According to HSE06, ordered CdS0.25Te0.75 (Amm2, orthorhombic) has an atomic volume of 32.7 Å³ per atom.

At the PBEsol level, Ba3Sr4O7 (Immm) (-1.2% uniaxial strain along [001]) shows an atomic volume of 18.4 Å³ per atom.

At the rev-vdW-DF2 level, Ta5W (Cmmm) shows an atomic volume of 17.6 Å³ per atom.

At the PBEsol level, CrIn4 (Im-3m, cubic) shows an atomic volume of 23.1 Å³ per atom.

At the optPBE-vdW level, rhombohedral graphite (C) (at 4.5 GPa) shows an atomic volume of 8.3 Å³ per atom. When C (R-3m) at ambient pressure is measured, the volume is 8.74 Å³/atom (diffraction).

At the HSE06 level, V2Fe (P-3m1, trigonal) (at 2.5 GPa) shows an atomic volume of 11.7 Å³ per atom.

At the rVV10 level, C3IN (P2_1/m, monoclinic) (at 6 GPa) shows an atomic volume of 16.0 Å³ per atom.

At the r2SCAN level, CaAu2AgZn2 (P-3m1, trigonal) ((0001)-plane biaxial strain: -3%) shows an atomic volume of 18.8 Å³ per atom.

According to PET-OMat-S (machine-learned potential), γ-Ge2SiN4 ((111)-plane biaxial strain: +2%) has an atomic volume of 9.9 Å³ per atom.

According to r2SCAN, Ca4LaB3O10 (Cm, monoclinic) (at 10 GPa) has an atomic volume of 11.9 Å³ per atom. As measured, Ca4LaB3O10 (Cm) at ambient pressure has a volume of 13.01 Å³/atom (diffraction).

At the r2SCAN level, ordered MgSe0.25Te0.75 (I-42m, tetragonal) shows an atomic volume of 31.7 Å³ per atom.

According to HSE06+D3(BJ), SnS2 (P21/c) has an atomic volume of 25.8 Å³ per atom.